Crystal & Symmetry & System & Theory & Remark & Result & experiment \\
\hline
HfZr2TiO8 & C222 & +1.5% biaxial strain in the (010) plane & LDA & - & strain energy Es 5.260 meV/atom; mean in-plane stress σ∥ (positive = tensile) 4.303 GPa & - \\
orthorhombic LaTaO4 (lanthanum orthotantalate) & Cmc2_1, #36 & - & PBEsol & - & volume per atom 13.5 Å³/atom & volume = 13.61 Å³/atom (diffraction) \\
SnCdS2 & P-3m1 & on the lattice of SnHgS2 & PET-OMat-S (machine-learned potential) & doubtful: it relaxed to a cell whose proportions differ from the given one's by over 8% & C44 0.66 GPa; Voigt-Reuss-Hill Poisson ratio ν_VRH 0.271 & - \\
MgAl2PbO6 & R3 & - & optPBE-vdW & - & lowest Γ-point phonon frequency excluding acoustic modes (imaginary reported as negative) 158.7 cm^-1 & - \\